## C54-TiSi2, tin substituting for silicon, under +2.4% of biaxial strain in the (001) plane, 1 in 24
SevenNet-l3i5 (machine-learned potential) results
substitutional energy: 0.90 eV

## rhombohedral PbSrF4 (R-3m, no. 166), (11-20) surface plane, 8.4 Å film
DFT (PBE) results
average nearest-neighbor distance: 2.406 Å
slab thickness between the outermost nuclei: 6.223 Å
min. internuclear distance: 2.342 Å

## orthorhombic Mo2Se3Te (Pmc2_1, no. 26), freestanding sheet, 2 layers
HSE06@PBE results
computed E_g^dir: 1.419 eV
measured: Mo2Se3Te (alloy, P63/mmc): optical gap = 1.42 eV (1 layer, photoluminescence peak)

## Si2CGe (Pmn21), (100) surface, 8.2 Å film
PBE+D3(BJ) results
remark: doubtful: it includes the strain energy of another functional's geometry
surface formation energy: 0.92 J/m²

## hexagonal MoW3S8 (P-6m2, no. 187), tantalum substituting for tungsten (site 1 of 2), 11.1% Ta
PBE+D3(BJ) results
computed largest energy gap near the Fermi level: 0.493 eV
computed E_LUMO − E_HOMO: 0.000 eV
measured: Mo0.25W0.75S2 (alloy, P63/mmc): optical gap = 1.9 eV (1 layer, reflectance contrast at room temperature)

## monoclinic AlGa3Mg2O8 (Cm, no. 8), neutral magnesium on the gallium site (4-fold site), 28-atom cell
DFT (PBE) results
remark: doubtful
net spin magnetisation per cell: 0.999 μB

## Ga2AlNAs2 (I-4m2)
hybrid DFT (HSE06) results
computed E_g^dir: 0.602 eV

## tetragonal Cu2Sb (P4/nmm, no. 129), neutral copper-site vacancy (9-fold site), 24-atom cell, Sb-rich
PET-OMAD-S (machine-learned potential) results
defect formation enthalpy ΔH_f: 0.16 eV

## Mn3O4 (I41/amd), Cu substituting for Mn (site 1 of 2), 1 in 12
DFT (PBE) results
remark: not the ground state
net spin magnetisation per cell: 46 μB
largest local magnetic moment (spin contribution): 3.723 μB

## triclinic ZrHf2Si3N8 (P1, no. 1), neutral nitrogen-site vacancy (site 1 of 8), 28-atom cell, from the pure elements
DFT (r2SCAN) results
remark: doubtful: it includes the strain energy of another functional's geometry
defect formation enthalpy ΔH_f: 3.99 eV

## CdI2-type MgBr2 (P-3m1, no. 164), under -0.5% of biaxial strain in the (0001) plane
PBE+D3(BJ) results
computed largest energy gap near the Fermi level: 4.459 eV
computed E_LUMO − E_HOMO: 4.459 eV
measured: unstrained MgBr2 (P-3m1): band gap = 8.2 eV

## monoclinic ZnCd2MgO4 (Pm, no. 6), neutral oxygen-site vacancy (next to 3 Cd and 1 Mg), 32-atom cell, from the pure elements
DFT (PBE) results
remark: doubtful: it includes the strain energy of another functional's geometry
defect formation enthalpy ΔH_f: 2.39 eV